Computed values

Calculations on LiGaSi (F-43m) with DFT-PBE yield a bulk elastic modulus of 58 GPa.
With r2SCAN+U, we obtain for tetragonal Ba2MnTaO6 (I4/mmm, No. 139) a bulk elastic modulus of 147 GPa.
Calculations on tetragonal CrIrO4 (P-421m, No. 113) with DFT-PBE yield a bulk elastic modulus of 242 GPa.
Calculations on cubic Zr3Pd4Cd (Im-3m, No. 229) with DFT (r2SCAN) yield a bulk elastic modulus of 144 GPa.
Calculations on orthorhombic CrNiSi (Cmcm, No. 63) with DFT (r2SCAN) yield a bulk elastic modulus of 169 GPa.
With r2SCAN+rVV10, we obtain for tetragonal Ba(OH)Cl·2H2O (P4/nmm, No. 129) a bulk elastic modulus of 32 GPa.
Calculations on tetragonal YbNiBeSi2 (I-4m2, No. 119) with DFT (r2SCAN) yield a bulk elastic modulus of 118 GPa.
Calculations on Ti2MoIr3Ga3 (R-3c) with DFT-PBE yield a bulk elastic modulus of 198 GPa.
With DFT-PBE, we obtain for NaIO4 (P-1) a bulk elastic modulus of 6 GPa.
Calculations on trigonal LaNiAsO6 (P312, No. 149) with DFT (r2SCAN) yield a bulk elastic modulus of 167 GPa.
With DFT-PBE, we obtain for orthorhombic GdMoN2S (Cmcm, No. 63) a bulk elastic modulus of 120 GPa.
With DFT (r2SCAN), we obtain for tetragonal chromium monoboride a bulk elastic modulus of 273 GPa. In experiments on CrB (Cmcm), the bulk modulus is 269 GPa (powder, X-ray diffraction under hydrostatic compression).
With DFT (r2SCAN), we obtain for Ni4SiP3 (Pm) (no spin) a bulk elastic modulus of 160 GPa.
With DFT (r2SCAN), we obtain for tetragonal ZrNi2Si2 (I4/mmm, No. 139) a bulk elastic modulus of 184 GPa.
Calculations on Mg2VB6 (R-3m) with DFT (r2SCAN) yield a bulk elastic modulus of 177 GPa.
With DFT-PBE, we obtain for rhombohedral Gd2RhPd3Sn2 (R3m, No. 160) a bulk elastic modulus of 112 GPa.
Calculations on trigonal CuAlS2 (copper aluminium disulphide) (P3m1, No. 156) with DFT (r2SCAN) yield a bulk elastic modulus of 99 GPa. In the lab, CuAlS2 (chalcopyrite, I-42d) shows a bulk modulus of 94 GPa.
Calculations on ZrTeO4F2 (P1) with DFT (r2SCAN) yield a bulk elastic modulus of 36 GPa.
Calculations on hexagonal KLi2Gd2As3 (P-6m2, No. 187) with DFT (r2SCAN) yield a bulk elastic modulus of 43 GPa.
Calculations on orthorhombic LaLuOs4B4 (F222, No. 22) with DFT (r2SCAN) yield a bulk elastic modulus of 205 GPa.
Calculations on monoclinic Be3SiO5 (P21, No. 4) with DFT (r2SCAN) yield a bulk elastic modulus of 133 GPa.
Calculations on tetragonal GdYb2SnN (P4/mmm, No. 123) with DFT (r2SCAN) yield a bulk elastic modulus of 80 GPa.
With DFT (r2SCAN), we obtain for hexagonal CeYCo6B4 (P6/mmm, No. 191) a bulk elastic modulus of 212 GPa.
Calculations on rhombohedral Ho3Ru7B2 (R-3m, No. 166) with DFT-PBE yield a bulk elastic modulus of 188 GPa.